First-principles data

Task: estimate the GGA-PBE result for Zn4GeSiO8 (P3m1, #156).
Answer: volume 11.4 Å³/atom

Task: estimate the optB88-vdW result for IrSn2 (Fm-3m) (at 2 GPa).
Answer: volume 21.9 Å³/atom
Measurements on IrSn2 (Fm-3m) at ambient pressure find a volume of 21.22 Å³/atom (diffraction).

Q: What does PBE0@PBE give for WMo3S8 (P-6m2, #187) (biaxially strained by +0.5% in the (0001) plane)?
A: The calculated band gap is 1.90 eV.

Task: estimate the PBE0@PBE result for Sn2GeSi3N8 (Pm, #6) (biaxially strained by -2% in the (001) plane).
Answer: calculated smallest direct gap 3.952 eV